Simulation summary

When K2Te (Fm-3m) at ambient pressure is measured, the volume is 45.15 Å³/atom (diffraction). Calculations on K2Te (space group Fm-3m) (at 3 GPa) with DFT-LDA yield a volume per atom of 36.3 Å³/atom.